r2SCANh gives rhombohedral indium zinc sulfide an atomic volume of 23 Å³ per atom. In experiments on it, the volume is 22.65 Å³/atom (diffraction).

r2SCAN gives Tl2Co3Se4 in Ibam an atomic volume of 24 Å³ per atom.

r2SCAN gives Li2MnN2H2 in Ibam an atomic volume of 9 Å³ per atom.

HSE06 gives Li2Mn3Te4 in I-42m an atomic volume of 30 Å³ per atom.